DFT results

| formula | symmetry | system | method | remark | result | observed |
|---|---|---|---|---|---|---|
| K2PdH6 | Fm-3m, no. 225 | - | r2SCAN+D3(BJ)-ATM | - | E_form -0.31 eV/atom | - |
| Mg3Te2S | Cc, no. 9 | at a pressure of 1 GPa | DFT (r2SCAN) | - | static relative permittivity 7.1 | - |
| ZnSnP2 | P-4m2, no. 115 | - | PET-OMat-S (machine-learned potential) | doubtful | orientation-averaged phonon thermal conductivity at 300 K 42.96 W/(m K); basal-plane (⊥ c) lattice thermal conductivity at T = 300 K 45.25 W/(m K); c-axis lattice thermal conductivity at 300 K 38.37 W/(m K); κ_l,avg (300 K, no isotope scattering) 50.48 W/(m K) | ZnSnP2 (I-42d): thermal conductivity 4.2 W/(m K) (polycrystal, 300 K, flash thermal diffusivity) |
| CsKSn2O3 | C2, no. 5 | in the unit cell of CsKPb2O3 | RS-DDH | - | calculated minimum direct band gap 2.832 eV | - |